Tl2Hg2PdCl8 (C2/m): calculated and measured properties

Volume. Calculations give 26.85 Å³/atom with rVV10 and 26.1 Å³/atom with r²SCAN+rVV10. In the lab it is 27.05 Å³/atom (diffraction).